hexagonal KCuSe [P6_3/mmc], (11-20)-oriented surface, 8.2-Å-thick slab
functional: TASK
VBM depth below vacuum: 3.6 eV

BaVS3 [Cmc21], (010) surface, 22.8 Å film
functional: CHGNet 0.3.0 (machine-learned potential)
E_surf: 0.1 J m-2

triclinic Te2O3F2 [P-1], nanosheet, 2-layer slab
functional: r²SCAN+rVV10
VBM depth below vacuum: 7.5 eV

triclinic In5GaAs2Sb4 [P1], neutral Sb-site vacancy (site 2 of 4), 36-atom host supercell
functional: hybrid DFT (HSE06)
computed max. energy gap near EF: 0.530 eV
computed HOMO-LUMO energy gap ΔEHL: 0.000 eV

monoclinic HfS2Cl2 [C2/m], nanosheet, 1L nanosheet
functional: DFT-LDA
conduction band minimum below the vacuum level: 4.5 eV

orthorhombic ordered In0.5Al0.5P0.25As0.75 [Amm2], neutral As-site vacancy (site 1 of 2), 32-atom supercell, elemental reference states
functional: DFT (r2SCAN)
E_form: 3.5 eV

Fe3CoPt4 [P4/mmm], (110) surface, 7.6 Å film
functional: DFT (r2SCAN)
E_surf: 2.3 J m-2

hexagonal V2GaC [P6_3/mmc], Au at the Ga position, 1/8 substitution
functional: v2-sregTM
density of states N(E) averaged over approximately EF ± 0.4 eV: 0.581 states/eV per atom

tetragonal SnHg3Se4 [I-42m], Al at the Sn position, 1/4 substitution
functional: BEEF-vdW
substitution energy: -0.9 eV

triclinic W4Ni3 [P1], Mo at the W position (site 2 of 4), 1/16 substitution
functional: hybrid DFT (HSE06)
remark: doubtful: the cells may differ in a second way, such as a distortion that only some of them made, so their differences needn't come from the stated change
substitution energy: -0.1 eV

LaPSe [Pnma]
functional: PET-OMAD-S (machine-learned potential)
wavenumber of the lowest-lying optical phonon at the Brillouin zone centre (negative if imaginary): 54.09 cm-1

hexagonal In2O3 [P6_3/mmc]
functional: DFT (r2SCAN)
cell volume per atom: 13 Å^3/atom
lab value: In2O3 (R-3c): volume = 12.61 Å³/atom (diffraction)

rhombohedral SrNi4O8 [R-3m], Be at the O position (site 1 of 2), 1/16 substitution
functional: DFT (PBEsol)
average nearest-neighbor distance at the 3-coordinate dopant site: 1.542 Å
per-atom volume change ΔV/V0: 1.383 %

Zr3Ti2N5 [I4/mmm], (001) surface, 11.1 Å film
functional: hybrid DFT (HSE06)
remark: doubtful: it includes the strain energy of another functional's geometry
E_surf: 1.2 J m-2

CdTe [Pnma], (110) surface, 7.9 Å film
functional: DFT-LDA
conduction band minimum below the vacuum level: 4.2 eV
lab value: CdTe (F-43m): electron affinity = 4.28 eV

LuPb2 [I4/mmm], (101) surface, 3.6 Å film
functional: MS-B86bl
remark: doubtful: it includes the strain energy of another functional's geometry
E_surf: 0.6 J m-2